DFT results

## perovskite RbMnF3 in Pm-3m, #221, +1.6% isotropic strain within the (001) plane
GGA-PBE results
volume per atom: 16.2 Å³/atom

## rhombohedral MoSTe in R3m, #160, uniaxial [1-100] strain of -1%
r2SCAN+D3(BJ) results
volume per atom: 21.0 Å³/atom

## orthorhombic In2Ga3P2As3 in Imm2, #44
GGA-PBEsol results
volume per atom: 23.7 Å³/atom

## monoclinic Bi4PO4I in C2/m, #12
GGA-PBEsol results
volume per atom: 19.3 Å³/atom

## Hf6NbC4N3 in R3m
r²SCAN results
volume per atom: 12.0 Å³/atom

## monoclinic CoBr2 in C2/m, #12
rev-vdW-DF2 results
volume per atom: 23.4 Å³/atom

## HgF in I4/mmm
rev-vdW-DF2 results
volume per atom: 18.8 Å³/atom
measured: volume 18.25 Å³/atom (diffraction)

## orthorhombic CdZnGe4O10 in Amm2, #38, -2.4% isotropic strain within the (001) plane
PET-OMAD-S+D3(BJ) (machine-learned potential) results
remark: doubtful: it relaxed to a cell whose proportions differ from the given one's by over 8%
volume per atom: 10.9 Å³/atom

## rhombohedral LaFeO3, -1.5% isotropic strain within the (0001) plane
CHGNet 0.3.0 (machine-learned potential) results
volume per atom: 12.3 Å³/atom
measured: unstrained LaFeO3 (Pnma): volume 12.10 Å³/atom (50 K, diffraction)

## rhombohedral WRu in R-3m, #166
GGA-PBEsol results
volume per atom: 14.6 Å³/atom

## cubic SrTiO3 in Pm-3m, -0.75% biaxial strain in the (001) plane
r²SCAN results
volume per atom: 11.9 Å³/atom
measured: unstrained SrTiO3 (Pm-3m): volume 11.91 Å³/atom (diffraction)

## orthorhombic Na3FeP2 in Ibam, #72
GGA-PBE results
volume per atom: 21.1 Å³/atom

## monoclinic YSc2In3N6 in Cm, #8
GGA-PBEsol results
volume per atom: 12.4 Å³/atom

## trigonal Pb3BrI5 in P3m1, #156
r2SCAN+rVV10 results
volume per atom: 41.3 Å³/atom

## cubic CdHg3Te4 in P-43m, #215
Stillinger-Weber (force field) results
volume per atom: 33.8 Å³/atom

## TlAlH4 in I4/mcm
CHGNet 0.3.0 (machine-learned potential) results
volume per atom: 11.7 Å³/atom

## rutile TiO2, -2.4% isotropic strain within the (100) plane
GFN1-xTB (tight binding) results
volume per atom: 9.0 Å³/atom
measured: unstrained TiO2 (P42/mnm): volume 10.41 Å³/atom (diffraction)

## monoclinic W3MoSe3Te5 in Pm, #6, uniaxial [010] strain of +0.8%
LDA results
volume per atom: 23.0 Å³/atom

## CaF2 in Pnma
GGA-PBE results
volume per atom: 12.9 Å³/atom
measured: CaF2 (Fm-3m): volume 13.58 Å³/atom (diffraction)

## tetragonal NiAgCu2 in P4/mmm, #123
MACE-MPA-0 (machine-learned potential) results
volume per atom: 13.2 Å³/atom

## monoclinic Hg4TeSeS2 in Cm, #8
revPBE results
volume per atom: 31.3 Å³/atom

## hcp Tc, uniaxial [1-100] strain of +1.2%
vdW-DF-cx results
volume per atom: 14.1 Å³/atom
measured: unstrained Tc (P63/mmc): volume 14.30 Å³/atom (diffraction)

## Ba2BiNbO6 in P4/mmm
GGA-PBE results
volume per atom: 16.2 Å³/atom

## trigonal HfZrSe3Te in P3m1, #156, -1% isotropic strain within the (0001) plane
rev-vdW-DF2 results
volume per atom: 25.8 Å³/atom

## MnP-type PdSi in Pnma
WC results
volume per atom: 14.7 Å³/atom
measured: volume 14.65 Å³/atom (diffraction)

## trigonal Zn2SSe in P3m1, #156
GGA-PBEsol results
volume per atom: 20.7 Å³/atom

## TiSiO4 in Cmmm
LDA results
volume per atom: 8.9 Å³/atom

## monoclinic NaLiI2O6 in Pc, #7
GGA-PBEsol results
volume per atom: 16.8 Å³/atom

## A15 Nb3Ir, -2.4% isotropic strain within the (001) plane
PET-OMAD-S (machine-learned potential) results
volume per atom: 16.2 Å³/atom
measured: unstrained Nb3Ir (Pm-3n): volume 16.89 Å³/atom (diffraction)

## trigonal CaBr2 in P-3m1, #164
SevenNet-0+D3(BJ) (machine-learned potential) results
volume per atom: 32.1 Å³/atom
measured: CaBr2 (Pnnm): volume 32.74 Å³/atom (diffraction)

## Li2TaPO6 in P4/m
GGA-PBE results
volume per atom: 9.7 Å³/atom

## tetragonal ScInN2 in I41/amd, #141
GGA-PBEsol results
volume per atom: 11.9 Å³/atom